DFT results

| crystal | space group | case | method | result | experiment |
|---|---|---|---|---|---|
| Rb2ScAgCl6 (rubidium scandium silver chloride) | P4/mmm, No. 123 | +3% [110] uniaxial strain | HSE06 | calculated band gap 3.21 eV | - |
| Co3Au3PdZn | P4mm | - | PBE | density of states within about 0.2 eV of the Fermi level 0.976 states/eV per atom; spin polarisation near the Fermi level -72.08 %; largest spin moment on one atom 1.882 μB | - |
| Pr2CdTiO6 (praseodymium cadmium titanium oxide) | Fm-3m, No. 225 | - | HSE06 | net moment 0.40 μB/atom | - |
| rock-salt lanthanum phosphide | - | - | SevenNet-l3i5 (machine-learned potential) | volume 27.6 Å³/atom | volume = 27.34 Å³/atom (diffraction) |